Computed values

Task: estimate the r2SCAN+rVV10 result for the band of the Si-Cl stretch of Cl bonded to Si (mixed with the motion of the slab's own bonds; one mode per cell) at the reacting site before the step Cl* + H* → HCl(g) (with one atom from each of two neighbouring top atoms that aren't dimerised (SiH-Cl and GeH-H); each site atom also has an outer H) on otherwise hydrogen-saturated 2×1 silicon (001) surface (supercell cross-section 2.4 nm²).
Answer: mean length of the stretching bonds 2.072 Å and Cartesian force constant between the bond's two atoms (along the bond) 13.7 eV/Å²

Q: What does LAK on r2SCAN geometries give for an O atom (bonded to 2 In, 1 Ga and 1 Zn; 3.79 Å from the defect) at an O vacancy holding two H (charge +2; as one H on metal and a hydroxyl; the missing O was bonded to 4 In; nearest metals In at 2.0 Å, In at 2.3 Å, In at 2.4 Å, In at 2.7 Å and In at 3.6 Å) in amorphous In-Ga-Zn-O (In:Ga:Zn = 2:1:1) (remark: such values missed their lab check; a learned potential made the glass)?
A: The quadrupole coupling C_Q of ¹⁷O is 2.58 MHz.

Task: estimate the detailed balance with unit sticking on optB88-vdW//rev-vdW-DF2 result for TaCp(CO)4 adsorbed on Al-terminated Al3Ta(110) (remark: the same calculation in rev-vdW-DF2 missed its lab check on binding energies).
Answer: log10 of the desorption rate constant in s⁻¹ (200 °C) 9.3, log10 of the desorption rate constant in s⁻¹ (300 °C) 10.9 and log10 of the desorption rate constant in s⁻¹ (400 °C) 12.0

Q: What does r²SCAN give for Ti2ReB2 in #127?
A: The lattice constant a is 5.926 Å and the lattice constant c is 3.167 Å.
Experimentally, Ti2ReB2 (P4/mbm) has a = 5.898, c = 3.189 Å (diffraction).

Q: What does r2SCAN-D4//ωB97X-D3(BJ) give for the gas-phase dissociative electron attachment e⁻ + BF2(NH2) → BF2 + NH2⁻ (remark: not checked against measurements)?
A: The thermochemical threshold energy at 0 K is 5.00 eV.

Task: estimate the RPBE on rescaled r2SCAN geometries result for an unsupported (0001) film with a thickness of 1.49 nm, made of elemental ruthenium in #194 (7-layer slab) (remark: this method missed its lab check on elements' work functions).
Answer: work function 4.81 eV

Task: estimate the LAK with a full core hole on r2SCAN geometries result for an O atom (of a hydroxyl; neighbours Zn at 2.03 Å (which has 4 O), Zn at 2.08 Å (4 O), In at 2.28 Å (6 O); H at 0.996 Å; 1.0 Å from the defect) at interstitial H (charge +1; as a hydroxyl; nearest metals Zn at 2.3 Å, Zn at 2.6 Å, In at 2.6 Å, In at 2.6 Å and Ga at 2.8 Å) in amorphous In-Ga-Zn-O (In:Ga:Zn = 5:1:3) (1 eV smearing, energy calibration from the experimental ZnO peak position) (remark: such values missed their lab check; a learned potential made the glass).
Answer: onset of the O K-edge absorption (where the cross-section reaches 0.25 Mb) 533.82 eV, centroid of the O K-edge absorption (over 528 to 548 eV) 539.28 eV and peak energy of the O K-edge absorption (the only peak) 538.7 eV

Q: What does ωB97M(2)//PBE0-D3(BJ) give for gaseous Ru(thd)2 (thd: 2,2,6,6-tetramethyl-3,5-heptanedionato)?
A: The energy of the singlet relative to the triplet is 46.9 kJ/mol.

Task: estimate the HSE06 on r2SCAN geometries result for a Zn atom (neighbours O at 1.94, 1.98 and 2.08 Å; nearest metal In at 2.83 Å; 5.28 Å from the defect) with the most spin in its sphere at an O vacancy holding one H (charge 0; as H on metal; the missing O was bonded to 1 In and 3 Zn; nearest metals Zn at 1.7 Å, Zn at 1.9 Å, Zn at 2.6 Å, In at 2.7 Å and Ga at 3.2 Å) in InGaZnO4 with an amorphous structure (remark: not checked against measurements; a learned potential made the glass; the isotropic part lacks core polarization; this form is never the stable one in HSE06).
Answer: isotropic ⁶⁷Zn hyperfine coupling 389 MHz, principal ⁶⁷Zn hyperfine value (smallest in size) 376 MHz, principal ⁶⁷Zn hyperfine value (middle in size) 379 MHz and principal ⁶⁷Zn hyperfine value (largest in size) 411 MHz

Task: estimate the r2SCAN-D4//ωB97X-D3(BJ) result for the process In(O)H(g) + e⁻ → InO(g) + H⁺(g) + 2e⁻ (remark: not checked against measurements).
Answer: thermochemical threshold energy at 0 K 16.13 eV

Task: estimate the transition-state theory on ωB97M-V//r2SCAN+rVV10 result for the reaction Ru(tmm)(CO)3 → Ru(tmm)(CO)2* + CO (Ru(tmm)(CO)3 = tricarbonyl(trimethylenemethane)ruthenium) at a full inhibitor layer of benzoic acid (bound by PhCOOH + OH* → C7H5O2* + H2O; 0.7 per nm²) on methylated amorphous SiO2 (a model of SiOCH), with 2.8 Si-CH3 and 1.4 OH per nm² (1.45 nm² cell, gas at 10 Pa) (remark: not checked against measurements; one patch of a glass that a learned potential made; the slab may have a lower form; with estimated vibrations).
Answer: log10 of the net rate per site in s⁻¹, ignoring competing reactions (150 °C) -12.0, log10 of the net rate per site in s⁻¹, ignoring competing reactions (250 °C) -9.8 and log10 of the net rate per site in s⁻¹, ignoring competing reactions (350 °C) -8.3

Task: estimate the rev-vdW-DF2 on r2SCAN+rVV10 geometries result for one Fe atom on free-standing pristine monolayer 1H-MoSe2 (remark: not checked against measurements).
Answer: barrier to pass through the sheet from where it lands 0.70 eV

Q: What does r2SCAN+rVV10 give for the reaction O-H* + MoO2Cl2 → O-MoO2Cl* + HCl at a full inhibitor layer of trimethoxy(propyl)silane (bound by Si(nPr)(OMe)3 + H* → SiC5H13O2* + CH4O; 2.3 per nm²), less one molecule per cell, on hydroxylated m-ZrO2(-111) with 4.5 × 10¹⁴ bridging OH/cm² (simulation cell cross-section 1.33 nm²) (remark: not checked against measurements)?
A: The reaction energy (from the separated reactants to the adsorbed products) is -2.39 eV and the reaction energy (from the separated reactants to the separated products) is -1.90 eV.

Q: What does PBE0-D3(BJ)//ωB97X-D3(BJ) give for the gas-phase dissociative ionization e⁻ + Sn(NMe2) → Sn + NMe2⁺ + 2 e⁻ (remark: not checked against measurements; an atom's spin-orbit lowering may be too small; a ground state's spin is unsure; the ion is taken intact, though it has a lower isomer)?
A: The thermochemical threshold energy at 0 K is 11.14 eV.

Task: estimate the PBEsol ΔSCF on r2SCAN+rVV10 geometries result for a surface Hf atom (bonded to 5 O, and to 2 F of the adsorbate; 0.4 Å below the adsorbate-free surface's top heavy atom) beside reacted XeF2 (split into Xe (on Hf) and 2 × F (on Hf)) on bare m-HfO2(-111) surface (areal coverage of 0.76 per square nanometer) (remark: its lab check passed, but had no case like this; other products may be lower; less sure for a transition metal in a compound).
Answer: core-level Hf 4f7/2 binding-energy shift (relative to the substrate's own line) 0.04 eV

Q: What does r2SCAN ΔSCF give for O_N-Si_N in beta-trisilicon tetranitride (charge -2, on the N site with 3 Si at 1.73 to 1.74 Å, atom: N with 3 Si at 1.68 to 1.90 Å, 2.4 Å from the defect) (remark: such values missed their lab check)?
A: The core-level N 1s binding-energy shift (relative to the same site in the perfect crystal) is -1.75 eV, the core-level N 1s binding-energy shift (relative to the mean over N's sites in the perfect crystal) is -1.65 eV, the initial-state part of the N 1s shift (relative to the same site in the perfect crystal) is -1.65 eV and the final-state (screening) part of the N 1s shift (relative to the same site in the perfect crystal) is -0.10 eV.

Task: estimate the r2SCAN on r2SCAN+rVV10 geometries result for the 180° domain wall on the (10-10) plane in wurtzite Al0.870B0.130N (zigzag IDB*, single disorder realization, 216 sites) (remark: not checked against measurements).
Answer: wall energy 225 mJ/m² and mean barrier for the wall to move one step, held flat 497 mJ/m²

Q: What does r2SCAN (VASP) give for Sc on Ga's site at the coherent twin boundary on (111) in GaAs in F-43m (a rotation twin, charge 0)?
A: The Bader charge of Sc (on the site nearest the fault plane) is 1.6 e, the shortest Sc-As distance (on the site nearest the fault plane) is 2.595 Å, the displacement of Sc off its site (on the site nearest the fault plane) is 0.02 Å, the Bader charge of Sc (far from the fault) is 1.6 e, the shortest Sc-As distance (far from the fault) is 2.594 Å and the displacement of Sc off its site (far from the fault) is 0.01 Å.

Q: What does HSE06 on r2SCAN geometries give for GaAs (F-43m) with Si on 3.7% of the As sites (8.1×10²⁰ cm⁻³) (periodic array of neutral dopants, at the undoped r2SCAN lattice, no spin-orbit coupling) (remark: not checked against measurements)?
A: The dopant scattering potential for holes (rms matrix element times cell volume, between states 0.64 Å⁻¹ apart and 0.34 eV from the band edge) is 48 eV Å³.

Q: What does B2GP-PLYP-D3(BJ)//ωB97X-D3(BJ) give for gas-phase CF3⁺ production via e⁻ + CF3CH2CH3 → CF3⁺ + C2H5 + 2e⁻ (parent molecule: 1,1,1-trifluoropropane) (remark: this method's mean absolute error is over its lab check's limit)?
A: The thermochemical threshold energy at 0 K is 13.28 eV.

Q: What does transition-state theory on rev-vdW-DF2//r2SCAN+rVV10 give for the reaction [C4H10O3P]* + Ru(tmm)(CO)3 → [C4H10O3P]Ru(tmm)(CO)2* + CO (Ru(tmm)(CO)3 = tricarbonyl(trimethylenemethane)ruthenium) at a full inhibitor layer of butylphosphonic acid (bound by BuPO3H2 + OH* → PC4H10O3* + H2O; 5.6 per nm²), less one molecule per cell, on Cu2O(100) surface bearing 5.6 bridging OH groups per nm², representing the native oxide of copper (1.43 nm² periodic slab, gas held at 10 Pa) (remark: not checked against measurements; from a constrained structure, not a true saddle; other bonds change too; the reference layer relaxed to a lower form; with estimated vibrations)?
A: The log10 of the rate constant of the reaction from the adsorbed state in s⁻¹ (250 °C) is -34.2.

Q: What does ωB97M-V/C-PCM//B3LYP-D4 give for N(CH3)4⁺-assisted Si–O cleavage by aqueous OH⁻ in the SiF3-OSiH3 model of SiO2 (associative reaction path, 1 M etchant as a preformed complex, 3 added explicit waters) (remark: this method missed its lab check; no saddle was found, so a constrained structure stands in for it; in ωB97M-V/SMD it lies below a neighboring minimum, so is no barrier from that side)?
A: The Gibbs energy of the first transition state relative to the separated reactants (Si-O forms and H transfer, 25 °C) is 29.5 kJ/mol.

Task: estimate the r2SCAN+rVV10 result for HfCl4 adsorbed on a full inhibitor layer of butanethiol (bound by BuSH → C4H9* + S* + ½ H2; 2.7 per nm²), less one molecule per cell, on bare W(110) (1.48 nm² cell) (remark: not checked against measurements).
Answer: molecular adsorption energy (negative if bound) -2.16 eV

Task: estimate the transition-state theory on r2SCAN+rVV10 result for tricarbonyl(trimethylenemethane)ruthenium adsorbed on a full inhibitor layer of aniline (bound by aniline + OH* → C6H6N* + H2O; 3.9 per nm²), less one molecule per cell, on amorphous Ta2O5 with 4.7 OH per nm² (1.27 nm² cell, gas at 10 Pa) (remark: not checked against measurements; one patch of a glass that a learned potential made; the slab has a lower form; with estimated vibrations).
Answer: log10 of the equilibrium fractional coverage by the intact molecule, ignoring reactions (250 °C) -8.4

Task: estimate the RPBE on rescaled r2SCAN geometries result for cleavage along the (111) plane of nickel disilicide in #225 (cubic fluorite phase, cleavage between two adjacent Si planes spaced 1.55 Å apart) (remark: not checked against measurements).
Answer: relaxed work of separation (both faces together, in the 1×1 cell) 1.809 J/m², rigid work of separation (both faces together, unrelaxed) 1.913 J/m² and peak traction (in rigid separation, estimated at r2SCAN's peak opening) 20.1 GPa

Task: estimate the r2SCAN + T-matrix and Boltzmann transport result for Er_Si in 4H-carborundum (4H phase, silicon k position, q = -1, 1×10²⁶ defects/m³, no scattering by free electrons or holes) (remark: this method missed its lab check on dopants that give free carriers; the defect's scattering is probably a little low).
Answer: mean phonon-defect scattering rate (2 THz) 6.9 ns⁻¹, mean phonon-defect scattering rate (3 THz) 880 ns⁻¹, mean phonon-defect scattering rate (4 THz) 150 ns⁻¹, mean phonon-defect scattering rate (6 THz) 67 ns⁻¹, mean phonon-defect scattering rate (8 THz) 83 ns⁻¹ and mean phonon-defect scattering rate (12 THz) 85 ns⁻¹

Q: What does detailed balance with unit sticking on rev-vdW-DF2 give for CH3CH2CH2CH3 adsorbed on Mo/Si-terminated tetragonal MoSi2(110) (remark: this method missed its lab check on binding energies)?
A: The log10 of the desorption rate constant in s⁻¹ (200 °C) is 10.5, the log10 of the desorption rate constant in s⁻¹ (300 °C) is 11.5 and the log10 of the desorption rate constant in s⁻¹ (400 °C) is 12.1.

Task: estimate the RPBE result for Al at the Σ3 (110) twist grain boundary in bcc Mo (one solute atom per 0.84 nm²) (remark: the same calculation in r2SCAN missed its lab check).
Answer: segregation energy from a substitutional site in bulk Mo (negative if bound) (most stable site) 0.03 eV

Task: estimate the PBE0-D3(BJ)/SMD//B3LYP-D4 result for GeH2(GeH3)-H oxidation at the Ge-H bond (Ge cluster model, oxidant: AcOOH, solvent: water) (one-step oxidation, [etchant] = 1 M, 3 extra explicit H2O) (remark: this method missed its lab check).
Answer: Gibbs energy of the reactant complex relative to the separated reactants (25 °C) 21.7 kJ/mol, Gibbs energy of the transition state relative to the separated reactants (Ge-O forms, H-O forms, Ge-H breaks, O-O breaks and 2 H transfers, 25 °C) 100.4 kJ/mol and Gibbs energy of the product complex relative to the separated reactants (25 °C) -338.6 kJ/mol

Task: estimate the GGA-PBEsol result for bismuth-doped Hf0.5Zr0.5O2 in the polar Pca2_1 phase, Bi on 12.5% of cation sites with compensating V_O on 3.12% of O sites (fully relaxed, one Hf14Zr14Bi4O62 SQS, uniform switching through the tetragonal P4_2/nmc structure) (remark: the same calculation in r2SCAN+rVV10 missed its lab check; real films switch at far lower fields).
Answer: intrinsic coercive field from the path's steepest slope (forward) 9.8 MV/cm and intrinsic coercive field from the path's steepest slope (backward) 8.4 MV/cm

Q: What does GGA-PBEsol give for an Os(0001) substrate with a pseudomorphic Au coating (remark: the same calculation in r2SCAN+rVV10 missed its lab check on wetting)?
A: The energy per atom to add monolayer 1 from the unstrained bulk metal (negative if it wets) is -0.47 eV, the energy per atom to add monolayer 2 from the unstrained bulk metal is -0.02 eV, the energy per atom to add monolayer 3 from the unstrained bulk metal is 0.06 eV, the change in surface energy from the first monolayer, against the bulk metal is -1.17 J/m², the binding energy per atom of the first monolayer against free atoms (positive if bound) is 4.20 eV and the energy per atom to bury the first monolayer under the substrate's top layer is 1.78 eV.

Task: estimate the r²SCAN result for an H atom (neighbours Ga at 1.56 Å (which has 3 O); nearest O at 2.92 and 2.95 Å) at an O vacancy holding one H (charge +1; as H on metal; the missing O was bonded to 1 In, 1 Ga and 1 Zn; nearest metals Ga at 1.9 Å, Zn at 2.3 Å, In at 2.6 Å, Zn at 3.0 Å and In at 3.5 Å) in amorphous In-Ga-Zn-O (In:Ga:Zn = 4:2:3) (remark: such values missed their lab check, which had only other elements; a learned potential made the glass).
Answer: quadrupole coupling C_Q of ²H 0.075 MHz and field-gradient asymmetry η 0.09